Calculated properties

Calculations on CsInP2O7 (P2_1/c) with DFT (r2SCAN) yield a cell volume per atom of 15.4 A^3/atom. In the lab, it shows a volume of 15.17 Å³/atom (293 K, diffraction).